Sn₂CdSeTe₂ (P3m1) | PBEsol | formation energy per atom -0.32 eV per atom
Co₃Mn₂S₂ (R3̄m), (0001)-plane biaxial strain: -4.5%, cell clamped out of plane | PBE | mean density of states in a window of roughly ±0.2 eV centred on E_F 0.685 states/eV per atom | spin polarisation near the Fermi level 67.71 % | highest spin magnetic moment among all atomic sites 3.337 μ_B
Ni2In-type BaH₂ | HSE06 | computed band gap E_g 2.72 eV
alpha-Fe, 4 GPa | EAM (force field) | mean atomic volume 11.5 Å^3/atom; vs observed: Fe (Im-3m) at ambient pressure: volume 11.84 Å³/atom (diffraction)
orthorhombic CsPbBr₃, biaxial ε_∥ = -1.2%, (001) plane | PBEsol | distance from Br to its farthest first-shell neighbor 3.180 Å | lattice strain perpendicular to the (001) planes 1.080 %
FeNbAs₂Cl₂ (P6̄m2), (0001)-plane biaxial strain: +2%, cell clamped out of plane | PBE | net spin moment 0.06 μ_B/atom
GeC (P6₃/mmc) | PBE+D3(BJ) | computed E_g^dir 1.317 eV
KYS2 (R-3m) | r²SCAN | computed E_g^dir 3.510 eV
WMoS₃Te (P3m1), biaxial ε_∥ = -3%, (0001) plane | PBE+D3(BJ) | lattice parameter along the a axis 3.137 Å | lattice constant c 12.60 Å | calculated density 7.787 g cm⁻³ | mean nearest-neighbor separation 2.445 Å | smallest first-neighbour distance of sulfur 2.388 Å | distance from S to its farthest first-shell neighbor 2.398 Å
TiNb₅N₆ (P6̄m2) | PET-MAD-S 1.6 (machine-learned potential) (remark: without LO-TO splitting) | highest phonon wavenumber at q = 0 (without LO–TO splitting) 674 cm^-1
Zn₄SiIBr₃ (P4̄3m) | rSCAN (remark: doubtful: it includes the strain energy of another functional's geometry) | formation energy per atom -0.10 eV per atom
CaMgGe (F4̄3m) | HSEsol | computed band gap E_g 1.08 eV
ordered Mg₀.₅Hg₀.₅Se (P3m1) | vdW-DF-cx | lowest optical phonon frequency at Γ (imaginary shown as negative) 35.32 cm^-1
CdNaO₂ (P4/mmm) | PBEsol | mean density of states in a window of roughly ±0.2 eV centred on E_F 1.007 states/eV per atom | mean Fermi velocity ⟨v_F⟩ 1.916 10⁵ m/s | Voigt–Reuss–Hill shear modulus 42.64 GPa | Young's modulus (Voigt–Reuss–Hill average) 112.2 GPa | single-crystal elastic constant C11 148.8 GPa | single-crystal elastic constant C12 103.9 GPa
Ge₄SSeTe₂ (Pm), +3.38% shear, axes [100] and [010] | rev-vdW-DF2 | computed band gap E_g 0.27 eV
Al2PAs (R3m) | HSE03 | computed E_g^dir 2.815 eV
Zr₂N₂O (C2/m) | PBE | relative energy vs. the P21/m polymorph -29.66 meV/atom
HfGeSi (F222) | PBE (remark: doubtful: it includes the strain energy of another functional's geometry) | formation energy per atom -0.44 eV per atom
HfTiSiGe (Pm) | PBEsol | smallest first-neighbour distance of hafnium 2.614 Å | distance from Hf to its farthest first-shell neighbor 2.864 Å
ordered Hg₀.₅Zn₀.₅Se (P3m1) | r²SCAN (remark: doubtful: the gap is so narrow that the bands may be inverted) | hole effective mass (harmonic mean over directions) 0.083 m₀
RbLi₂CuS₂ (P6̄m2) | PBEsol | calculated density 3.226 g cm⁻³ | mean nearest-neighbor separation 2.760 Å | lattice parameter along the a axis 4.705 Å | lattice constant c 6.096 Å | average distance from the Rb site to its 3 nearest neighbors 2.716 Å
B₄NPAs₂ (P4̄2m) | PET-OMat-S (machine-learned potential) | Voigt–Reuss–Hill shear modulus 142.4 GPa | Young's modulus (Voigt–Reuss–Hill average) 331.4 GPa | single-crystal elastic constant C11 330.6 GPa | single-crystal elastic constant C12 79.72 GPa | single-crystal elastic constant C13 84.21 GPa | single-crystal elastic constant C33 322.1 GPa
Li₂AuGa (F4̄3m), 5 GPa | r²SCAN+SOC | mean atomic volume 13.7 Å^3/atom; vs observed: Li2AuGa (F-43m) at ambient pressure: volume 14.81 Å³/atom (diffraction)
Sr₂GaMnO₅F (Pmmm) | PBE (remark: not the ground state) | highest spin magnetic moment among all atomic sites 2.362 μ_B
zinc-blende AlP (F-43m) | PBEsol | mean atomic volume 20.4 Å^3/atom
SnSi₂C₃ (P3m1) | PW91 | bulk modulus 168 GPa
MnCoPdNi (Pmmm), biaxial ε_∥ = -1%, (001) plane | PBEsol | net spin moment 1.33 μ_B/atom
Ni₃Sb₂PBr (C2), +2.25% [100] uniaxial strain, lateral dimensions fixed | PBEsol | computed band gap E_g 0.00 eV
Si2N2O (Cmc21) | HSEsol | computed band gap E_g 6.47 eV
Cs₂GeCl₃I₃ (R3m), uniaxial strain ∥ [0001]: -0.75% | PET-OMAD-S (machine-learned potential) | mean atomic volume 36.2 Å^3/atom
BaSr₂MgSn₂O₈ (P3̄m1) | PW91 | average electron effective mass 0.36 m₀
tetragonal ZnF₂, uniaxial strain ∥ [001]: -3% | PBE+D3 | computed band gap E_g 3.54 eV; vs observed: unstrained ZnF2 (P42/mnm): band gap 7.0 eV